First-principles data

HSEsol gives SnZn2Ti3 in P4/mmm (on the lattice of Ti3Zn2Ga) a computed bandgap of 0.00 eV.
mBEEF gives BiCsSeTe in R3m a me* of 0.19 m_e.
r²SCAN gives AgCoTe4 in P2/m (at 1 GPa) a lowest zone-center optical phonon frequency (negative if imaginary) of 60.76 cm⁻¹.
TASK predicts that V2CuO4 in Fd-3m (remark: not the ground state) has a net magnetic moment μ of 0.43 μB per atom.
PBEsol gives Ir4Ti3HfY2 in C222 an average volume per atom of 19.4 Å³ per atom.
WC predicts that BPO4 in F-43m has a heat of formation of -2.14 eV per atom.
PBEsol predicts that BiZnNa in P63mc has a c33 of 58.30 GPa, a c44 of 26.63 GPa, a ν (Hill average) of 0.248, an aggregate compressional wave velocity VP of 3.198 km s⁻¹, a transverse wave speed cT in a polycrystalline solid of 1.851 km s⁻¹ and a θD from elastic constants of 212.0 K.
r²SCAN+rVV10 gives Cd2K3Cl7 in I4/mmm (remark: doubtful) a hole effective mass (harmonic mean over directions) of 1.785 m_e.
revTPSS gives Al5Rh3 in Cmm2 (on the lattice of Ag3Al5) a computed bandgap of 0.00 eV.
SevenNet-l3i5 (machine-learned potential) predicts that ZnCa2O3 in Immm (remark: without LO-TO splitting) has a maximum zone-center phonon frequency (no LO-TO splitting) of 644 cm⁻¹.
TASK predicts that InAlGa2Sb4 in Amm2 (remark: doubtful) has a me* of 0.07 m_e.
AM05+SOC gives CoLaAs in I41md (on the lattice of LaRhAs) a density of states N(E) averaged over approximately EF ± 0.2 eV of 1.045 states/eV per atom, a largest single-site spin moment (m_max) of 0.416 μ_B and a magnitude of the largest atomic orbital magnetic moment of 0.050 μ_B.
PBEsol gives Sc2InAlN4 in P3m1 an average volume per atom of 13.5 Å³ per atom.
r²SCAN gives GaIr3Ti2 in P4/mmm an average volume per atom of 14.7 Å³ per atom.
PBEsol predicts that Ir2PtNiAl2 in P4mm has a c33 of 308.4 GPa, a c44 of 139.9 GPa, a ν (Hill average) of 0.322, an aggregate compressional wave velocity VP of 5.092 km s⁻¹, a transverse wave speed cT in a polycrystalline solid of 2.609 km s⁻¹ and a θD from elastic constants of 368.3 K.
HSE06 predicts that RuSc4 in I4/m has a computed bandgap of 0.00 eV.
LDA gives Sr2Li3Al4Si in P-4m2 (remark: doubtful: it includes the strain energy of another functional's geometry) a heat of formation of -0.17 eV per atom.
HSE06 predicts that AlCu in P42/mmc (on the lattice of AgAl) has a density of states N(E) averaged over approximately EF ± 0.2 eV of 0.270 states/eV per atom.
HSE06 predicts that CuLa3GeSe7 in P63 has an average volume per atom of 25.8 Å³ per atom. In experiments on CuLa3GeSe7 (P63), the volume is 25.46 Å³/atom (diffraction).
rev-vdW-DF2 gives Sb2Se2Te in R-3m (at 6 GPa) (remark: without LO-TO splitting) a maximum zone-center phonon frequency (no LO-TO splitting) of 205 cm⁻¹.
r²SCAN predicts that ordered Cd0.25Mg0.75S in R-3m has an average volume per atom of 18.3 Å³ per atom.
r²SCAN predicts that CdN6 in C2 (at 5 GPa) has an ε(0) of 15.7.
SCAN+rVV10 predicts that B4AlSb3As2 in Imm2 (+2.25% uniaxial strain along [001], other dimensions held) has a density of states N(E) averaged over approximately EF ± 0.2 eV of 0.066 states/eV per atom.
rev-vdW-DF2 predicts that GaInSe3 in Cc has a me* of 0.12 m_e.
BLYP gives ordered MoS1.75Te0.25 in R3m a heat of formation of -0.57 eV per atom.
SCAN+rVV10 predicts that LiIO3 in P63 has a computed smallest direct gap of 4.017 eV.
HSE06 predicts that BaHBrCl in Pm (at 2 GPa) has a lattice parameter along the a axis of 5.226 Å, a unit cell dimension b of 5.276 Å, a unit cell dimension c of 7.442 Å, a D_calc of 4.107 g/cm³, an average distance from each atom to its closest neighbor of 2.467 Å and a shortest Br nearest-neighbour distance of 2.832 Å.
PBEsol gives KRbTe5 in Cm a lowest zone-center optical phonon frequency (negative if imaginary) of 41.83 cm⁻¹.
HSE06 predicts that Pd2PtMg in P4/mmm (remark: without LO-TO splitting) has a maximum zone-center phonon frequency (no LO-TO splitting) of 255 cm⁻¹.
HSE06 gives CsBrF2 in R-3m (-0.75% biaxial strain in the (0001) plane) a computed smallest direct gap of 4.897 eV.
r²SCAN+rVV10+SOC gives Ti3La4O12 in R-3 (+2.4% biaxial strain in the (11-20) plane) a strain energy of 12.60 meV/atom and a mean biaxial stress (tension positive) of 6.590 GPa.
HSE06 gives SnNbZr in I4/mmm (+3% biaxial strain in the (110) plane, other dimensions held) a computed bandgap of 0.00 eV.